Crystal & Symmetry & Case & Theory & Remark & Result & observed \\
\hline
RbLaCl$_4$ (rubidium lanthanum chloride) & R-3m, rhombohedral & (11-20) surface, film 5.1 angstroms in thickness & DFT (PBE) & - & surface energy per unit area 0.07 J m⁻² & - \\
AlOCl & Pmmn, orthorhombic & freestanding sheet, 1 monolayer & rev-vdW-DF2 & - & cleavage energy E$_{cl}$ 0.22 J m⁻² & - \\
C11b NbSi$_2$ (100) & - & film 8.2 angstroms in thickness & DFT (PBEsol) & doubtful: it includes the strain energy of another functional's geometry & surface energy per unit area 2.58 J m⁻² & - \\
ordered GaP$_{0.5}$As$_{0.5}$ (11-20) & P3m1, trigonal & film 7.8 angstroms in thickness & PBE+D4 & - & E$_{vac}$ − E$_{VBM}$ 5.26 eV & - \\
MnNiSeTe & P3m1, trigonal & - & DFT (PBE) & doubtful & lattice parameter a 3.895 Å; c-axis length 5.738 Å; ρ$_{calc}$ 7.053 g/cc; ⟨d$_{NN}$⟩ 2.625 Å; shortest interatomic distance d$_{min}$ 2.606 Å & - \\
Ba$_3$Hf$_2$SnO$_9$ (barium hafnium tin oxide) & P-3m1, trigonal & neutral Hf-on-Ba antisite defect (HfBa) (site 1 of 2), 30 atoms/cell & HSE06@PBE & - & theoretical widest gap in the density of states around E$_F$ 3.261 eV; theoretical energy gap between occupied and unoccupied states 3.261 eV & - \\
ZnO (zinc oxide) & - & (10-10) surface, film 11.2 angstroms in thickness & WC & - & theoretical E$_g$ 0.86 eV & bulk ZnO (P63mc): band gap 3.37 eV (powder, 10 K, photoluminescence) \\
ordered PdGe$_{0.5}$Si$_{0.5}$ (010) & Pmc2$_1$, orthorhombic & film 6.3 angstroms in thickness & MACE-MPA-0 (machine-learned potential) & - & surface energy per unit area 1.39 J m⁻² & - \\
ferroelectric orthorhombic HfO$_2$ & - & - & DFT (PBEsol) & doubtful: it includes the strain energy of another functional's geometry & formation enthalpy -3.66 eV/atom & HfO2 (phase not stated): formation enthalpy -1113.7 kJ/mol, or -3.8476 eV/atom \\
Pb$_3$S$_2$Se (11-20) & P-3m1, trigonal & film 6.3 angstroms in thickness & rev-vdW-DF2 & doubtful: it includes the strain energy of another functional's geometry & surface energy per unit area 0.69 J m⁻² & - \\
intermetallic Au$_2$Ag (11-20) & P-3m1, trigonal & film 7.2 angstroms in thickness & DFT (PBEsol) & doubtful & mean density of states in a window of roughly ±0.2 eV centred on E$_F$ 0.234 states/eV per atom & - \\
Li$_2$InAlSe$_4$ (lithium indium aluminum selenide) & I-4, tetragonal & - & DFT (PBEsol) & - & lattice parameter a 5.923 Å; c-axis length 11.16 Å & - \\